At the r²SCAN+rVV10 level, IrTeBr (space group P4_2/mmc) shows a density of 8.31 g/cm³, a cohesive energy of 4.13 eV/atom and a states at Fermi level of 0.12 per eV per atom.

At the GGA-PBE level, SrIn2As2 (space group P63/mmc) shows a magnetic moment of 0.0 μB/atom.

At the r²SCAN level, NaSiBO4 (space group I-4) shows a volume of 11 Å³/atom. As measured, NaSiBO4 (P63) has a volume of 10.25 Å³/atom (diffraction).

At the r²SCAN+rVV10 level, Hg3(BO3)2 (space group P-1) shows a magnetic moment of 0.0 μB/atom.

At the r²SCAN level, Ba3Cr2O8 (barium chromate(V)) (space group R-3m) (remark: the magnetic order is undecided) shows a magnetic moment of 0.0 μB/atom.

According to GGA-PBE, TiCl4 (titanium tetrachloride) (space group I-42m) (spin-unpolarized) has a volume of 42 Å³/atom. In experiments on TiCl4 (P21/c), the volume is 29.62 Å³/atom (150 K, diffraction).

At the LDA level, Zn2Ni2La (space group I4/mmm) shows a magnetic moment of 0.0 μB/atom.

According to r²SCAN, AlGdSi (space group I4_1md) has a formation energy of -0.7 eV/atom.